[PBE] ZrTi3O8 [Cm], at 5 GPa: volume = 12.5 Å³/atom
[GFN1-xTB (tight binding)] In2Al3As5 [R3m], (0001) in-plane biaxial strain of +3%, no out-of-plane cell relaxation: energy relative to the unstrained cell = 16.26 meV/atom, mean in-plane stress, positive in tension = 3.437 GPa
[GFN1-xTB (tight binding)] W2Mo2Se7Te [P3m1], -1.5% biaxial strain in the (0001) plane: energy relative to the unstrained cell = 4.781 meV/atom, mean in-plane stress, positive in tension = -2.753 GPa
[SevenNet-0 (machine-learned potential)] AuPb2Si2 [Aea2]: bulk modulus = 67 GPa
[GFN1-xTB (tight binding)] Al4PAs3 [Amm2], shear strain of +3.6% between the [001] and [010] directions: lowest optical phonon at the zone centre (negative if imaginary) = 46.41 cm⁻¹
[r2SCAN+rVV10] SrAg4AsSb [R3m], -2.4% uniaxial strain along [0001]: calculated band gap = 0.00 eV
[GFN1-xTB (tight binding)] rock-salt VN [Fm-3m]: volume = 8.3 Å³/atom; vs observed: volume = 8.82 Å³/atom (293 K, diffraction)
[rigid-ion Morse (force field)] MgZnO2 [P3m1]: volume = 11.8 Å³/atom
[PBEsol] Rh2Co3Cu3Al8 [Pmm2]: formation energy = -0.59 eV/atom
[PBEsol] Cd5PbSe6 [P-3m1]: density = 7.452 g/cm³, mean distance to the nearest neighbour = 2.825 Å, lattice constant a = 4.024 Å, lattice constant c = 19.75 Å, mean distance from the Pb site to its 6 nearest neighbours = 2.998 Å
[RPBE] LiBaAs [P-6m2], +2.4% biaxial strain in the (0001) plane, other dimensions held: energy relative to the unstrained cell = 9.283 meV/atom, mean in-plane stress, positive in tension = 1.938 GPa
[PBEsol] 2H-CuAlO2 [P63/mmc] (remark: without LO-TO splitting): highest zone-center phonon frequency = 835 cm-1; vs observed: CuAlO2 (delafossite, R-3m): highest zone-centre phonon = 767 cm⁻¹ (powder, Raman spectroscopy)
[PBEsol] PbNb2O6 [R3], -0.5% biaxial strain in the (0001) plane: hole mass (harmonic mean over directions) = 2.197 m_e
[rev-vdW-DF2] Ga2NP [P-3m1], at the lattice parameters of Al2NP: density of states within about 0.2 eV of the Fermi level = 0.292 states/eV per atom, mean Fermi velocity = 10.09 10⁵ m/s
[r2SCAN] W2MoC3 [P-6m2], uniaxial strain ∥ [11-20]: +1%: density of states within about 0.2 eV of the Fermi level = 0.166 states/eV per atom, energy relative to the unstrained cell = 1.953 meV/atom, uniaxial stress, positive in tension = 5.955 GPa
[PBE+rVV10L] In4AlSbAs6 [C222]: density of states within about 0.4 eV of the Fermi level = 0.205 states/eV per atom